Computed values

NaYRuH6 (F-43m) / HSE06 / formation enthalpy: -0.6 eV/atom
SiO2 (P21), at 4 GPa / SCAN+rVV10 / average volume per atom: 13 Å³/atom; vs experiment: SiO2 (P3221) at ambient pressure: volume 12.54 Å³/atom (diffraction)
graphite (carbon) (#194), [112̄0]–[0001] shear strain: +2.4% / r2SCAN+rVV10 / lowest Γ-point phonon frequency excluding acoustic modes (imaginary reported as negative): 47.07 cm-1
La2AuZnSi2 (P-6m2) / HSE06 (remark: without LO-TO splitting) / highest phonon wavenumber at q = 0 (without LO–TO splitting): 294 cm-1
Co₂Si₃Ge (#224) / PET-OMAD-S (machine-learned potential) / Voigt–Reuss–Hill shear modulus: 70.03 GPa / E_Hill: 183.3 GPa / largest normal-mode wavenumber at the simulation cell's Brillouin-zone center: 359.0 cm-1 / mixing energy relative to CoSi₂ and CoGe₂ in the Fm3̄m structure: 26.89 meV/atom / VRH Poisson's ratio: 0.309 / longitudinal wave velocity of the polycrystalline aggregate: 6.560 km/s
Ni₅Mg (#65) / r2SCAN / average volume per atom: 11 Å³/atom
Pt₂Ge (#139) / PBEsol / formation enthalpy: -0.4 eV/atom
CdZn4SeTe4 (Imm2) / r2SCAN / unit-cell edge length a: 4.328 angstrom / lattice parameter b: 21.54 angstrom / lattice parameter c: 6.128 angstrom / mass per unit volume: 5.601 g/cc / average nearest-neighbor distance: 2.592 angstrom
Ge₂Sn₃Si₂C (#38) / r2SCAN (remark: doubtful: the cell and its end members may not have kept one structure) / mixing energy relative to Ge₂Si₅C and Ge₂Sn₅C in the Amm2 structure: 147.2 meV/atom
niobium monoarsenide (NbAs) (#109), [100]–[001] shear strain: +3.6% / PET-MAD-S 1.6 (machine-learned potential) / lowest Γ-point phonon frequency excluding acoustic modes (imaginary reported as negative): 145.7 cm-1
Al₂NiAg₃La₂ (#156) / PET-OMat-S (machine-learned potential) / elastic modulus C44: 24.11 GPa / VRH Poisson's ratio: 0.333 / longitudinal wave velocity of the polycrystalline aggregate: 3.954 km/s / S-wave velocity of the polycrystalline material: 1.981 km/s / Debye temperature from elastic constants: 235.9 K
Li₈SF₆ (#148) / B3LYP+SOC / calculated Eg: 6.4 eV